{"formula": "Ga₂Al₂PN₃", "sg": "Fmm2", "xc": "PBE", "ΔHf [eV atom⁻¹]": -0.7}
{"formula": "(100) MgNb₂O₆ surface", "sg": "P4̄2₁m", "case": "7.1 Å slab", "xc": "PBEsol", "remark": "doubtful: it includes the strain energy of another functional's geometry", "specific surface energy [J m⁻²]": 1.1}
{"formula": "RuNi₃Si₈", "sg": "Cmmm", "xc": "PBE", "cell length a [angstrom]": 7.814, "lattice parameter b [angstrom]": 10.96, "c [angstrom]": 3.880}
{"formula": "(001) CdSb₄ surface", "sg": "P2₁/c", "case": "13.6 Å slab", "xc": "PBE", "average nearest-neighbour interatomic distance [angstrom]": 2.851, "film thickness measured between the outermost atomic centers [angstrom]": 11.73, "minimum interatomic distance [angstrom]": 2.816}
{"formula": "Mg6HgSn", "sg": "P4/mmm", "case": "neutral Hg vacancy, 32-atom cell, from the pure elements", "xc": "BLYP", "remark": "doubtful: it includes the strain energy of another functional's geometry", "E_f [eV]": 1.8}
{"formula": "CaF2-type PtGa₂", "case": "Au_Pt defect, substitution level 1/8", "xc": "LDA", "remark": "doubtful", "electronic density of states near the Fermi level (within about 0.4 eV) [states/eV per atom]": 0.435}
{"formula": "TaWN2", "sg": "Imm2", "case": "neutral N vacancy, 32-atom cell, from the pure elements", "xc": "MACE-MPA-0 (machine-learned potential)", "E_f [eV]": 2.2}
{"formula": "ordered Cd₀.₂₅Zn₀.₇₅S₀.₇₅Se₀.₂₅", "sg": "Cm", "case": "neutral Sᵢ defect, 32-atom supercell, referenced to the pure elements", "xc": "PET-OMAD-S (machine-learned potential)", "E_f [eV]": 1.9}
{"formula": "Ag₂Au", "sg": "C2/c", "xc": "PET-OMat-S (machine-learned potential)", "ΔHf [eV atom⁻¹]": -0.1}
{"formula": "ordered HfGe₀.₅Si₀.₅O₄", "sg": "I4̄", "case": "neutral V_O defect (next to 1 Ge), calculated in a cell of 24 atoms", "xc": "PBEsol", "calculated largest energy gap near the Fermi level [eV]": 3.051, "calculated energy gap between occupied and unoccupied states [eV]": 3.051}
{"formula": "delafossite PdCoO₂", "xc": "LDA", "cell length a [angstrom]": 2.786, "c [angstrom]": 17.49, "density ρ [g/cm^3]": 8.361, "average nearest-neighbour interatomic distance [angstrom]": 1.892, "mean separation ⟨d⟩ between palladium and its 2 closest neighbors [angstrom]": 1.966, "experimental value": "a = 2.83, c = 17.73 Å (3R delafossite, 300 K)"}
{"formula": "B11 ZrAg", "xc": "r2SCAN+rVV10", "volume [Å3/atom]": 20, "experimental value": "volume 19.85 Å³/atom (diffraction)"}